When monoclinic TiWO5 (titanium tungsten oxide) (C2/m, monoclinic) is calculated with r2SCAN+rVV10, the atomic volume is 11.8 Å3/atom.

When KSr4Hf3Ti2ON9 (P4/nmm) is calculated with r2SCAN, the atomic volume is 15.8 Å3/atom.

When rhombohedral Ti8C3N4 (R-3m, rhombohedral) is calculated with r2SCAN, the atomic volume is 10.4 Å3/atom.

We ran r2SCAN on Rb12BaY13SbS25 (R3) and found that its atomic volume is 27.7 Å3/atom.

When triclinic PbS (lead sulfide) (P-1, triclinic) is calculated with r2SCAN+rVV10, the atomic volume is 26.6 Å3/atom. When PbS (Fm-3m) is measured, the volume is 26.15 Å³/atom (diffraction).

We ran r2SCAN on tetragonal Pt2NiAl intermetallic (I4/mmm, tetragonal) and found that its atomic volume is 13.6 Å3/atom.

When rhombohedral Na8SnGe7O12 (R3, rhombohedral) is calculated with r2SCAN, the atomic volume is 14.8 Å3/atom.

We ran HSE06 on monoclinic CaHfW2N6 (calcium hafnium tungsten nitride) (C2/c, monoclinic) and found that its atomic volume is 14.2 Å3/atom.

We ran r2SCAN on tetragonal Hg3Zn3Se4S2 (I-42d, tetragonal) and found that its atomic volume is 24.7 Å3/atom.

When orthorhombic Zr36IrAl17C18 (zirconium iridium aluminum carbide) (Amm2, orthorhombic) is calculated with r2SCAN, the atomic volume is 17.3 Å3/atom.

When AgCdAsS3 (P4322) is calculated with HSE06, the atomic volume is 21.4 Å3/atom.

When orthorhombic Y3Pt5Se (yttrium platinum selenide) (Pmmn, orthorhombic) is calculated with r2SCAN, the atomic volume is 19.7 Å3/atom.